Simulation summary

| formula | symmetry | theory | atomic volume [Å^3/atom] | experimental value |
|---|---|---|---|---|
| CdS | R3m | r²SCAN | 25 | CdS (F-43m): volume 24.81 Å³/atom (diffraction) |
| NiZrGe | Pnma | r²SCAN | 16 | - |
| Cu4La3P4O2 | I4/mmm | r²SCAN | 17 | - |
| Sn6GaInPt4Sr4 | P1 | PET-MAD-S 1.6 (machine-learned potential) | 25 | - |